{"compound": "Nb3Si2", "space_group": "P4/mbm", "method": "DFT-r2SCAN", "bulk modulus B_0 [GPa]": 203}
{"compound": "Pd₂Ba₄Ge", "space_group": "I4̄2d, no. 122", "method": "DFT-r2SCAN", "bulk modulus B_0 [GPa]": 26}
{"compound": "TiIr3O8", "space_group": "Immm", "method": "DFT-r2SCAN", "bulk modulus B_0 [GPa]": 281}
{"compound": "Ge7P16Se7", "space_group": "Pm", "method": "r²SCAN+rVV10", "bulk modulus B_0 [GPa]": 30}
{"compound": "O1-NiO₂", "method": "r²SCAN+U+rVV10", "bulk modulus B_0 [GPa]": 85}
{"compound": "BeZr6I12", "space_group": "R-3", "method": "DFT-r2SCAN", "bulk modulus B_0 [GPa]": 16}
{"compound": "Ir₄Sb₉As₃", "space_group": "R3, no. 146", "method": "r²SCAN+rVV10", "bulk modulus B_0 [GPa]": 119}
{"compound": "Li2O2", "space_group": "P-62m", "method": "DFT-r2SCAN", "bulk modulus B_0 [GPa]": 82, "experimental value": "Li2O2 (P63/mmc): bulk modulus = 94.77 GPa (powder, synchrotron XRD in a diamond anvil cell to 57 GPa)"}
{"compound": "Ti₄AlN₅", "space_group": "I4/mmm, no. 139", "method": "DFT-r2SCAN", "bulk modulus B_0 [GPa]": 289}
{"compound": "Mn2Ge", "space_group": "P63/mmc", "method": "DFT-r2SCAN", "bulk modulus B_0 [GPa]": 87}
{"compound": "Sr5Pd4S", "space_group": "Immm", "method": "DFT-r2SCAN", "bulk modulus B_0 [GPa]": 44}
{"compound": "brannerite-type MgV2O6", "space_group": "C2/m", "method": "r²SCAN+U", "bulk modulus B_0 [GPa]": 60}
{"compound": "SnCd₄HgCs₂Se₈", "space_group": "C2/c, no. 15", "method": "r²SCAN+rVV10", "bulk modulus B_0 [GPa]": 30}
{"compound": "Be₂ZrC₂", "space_group": "P3̄m1, no. 164", "method": "DFT-r2SCAN", "bulk modulus B_0 [GPa]": 216}
{"compound": "Ga₂Mg₂Sb₂TeSe", "space_group": "Pm, no. 6", "method": "r²SCAN+rVV10", "bulk modulus B_0 [GPa]": 48}
{"compound": "Pd₂Li₂H₅", "space_group": "P4/mmm, no. 123", "method": "DFT-PBEsol", "bulk modulus B_0 [GPa]": 95}
{"compound": "BaLiO", "space_group": "P4/nmm, no. 129", "method": "DFT-r2SCAN", "bulk modulus B_0 [GPa]": 39}
{"compound": "KNaLiAs", "space_group": "P-3m1", "method": "DFT-r2SCAN", "bulk modulus B_0 [GPa]": 19}
{"compound": "In₂Ba₃TlO₃", "space_group": "Pmma, no. 51", "method": "DFT-r2SCAN", "bulk modulus B_0 [GPa]": 49}
{"compound": "Bi₄Se₅S", "space_group": "C2/m, no. 12", "method": "r²SCAN+rVV10", "bulk modulus B_0 [GPa]": 34}
{"compound": "HfGeSi", "space_group": "Cmcm, no. 63", "method": "r²SCAN+rVV10", "bulk modulus B_0 [GPa]": 132}
{"compound": "PtNi₂Co₃", "space_group": "Cmmm, no. 65", "method": "DFT-r2SCAN", "bulk modulus B_0 [GPa]": 222}
{"compound": "ScCuS₂", "space_group": "P6₃mc, no. 186", "method": "DFT-r2SCAN", "bulk modulus B_0 [GPa]": 91}
{"compound": "Zn₂MgAs₂", "space_group": "Ibca, no. 73", "method": "DFT-r2SCAN", "bulk modulus B_0 [GPa]": 64}